Simulation summary

PET-OMat-S+D3(BJ) (machine-learned potential) gives monoclinic SiO2 in C2 (under 2.5 GPa pressure) a mean atomic volume of 16.3 Å^3/atom. In experiments on SiO2 (P3221) at ambient pressure, the volume is 12.54 Å³/atom (diffraction).